Computed values

Na2O2 (sodium peroxide) (P-62m) / DFT-PBEsol / volume 12 Å3/atom; vs experiment: volume 12.40 Å³/atom (diffraction)
Ba(O2)4 (I41/a) / DFT-r2SCAN / highest magnetic moment on any atom 0.56 μ_B / magnetization 0.40 T / energy of the lowest non-ferromagnetic order relative to the ferromagnetic state 1.3 meV per magnetic atom
PbTh3O8 (I-43m) / DFT-r2SCAN / formation enthalpy -3.3 eV per atom
RbBa2VO5 (I4/mcm), (101) face / DFT-r2SCAN / surface energy 0.6 J/m2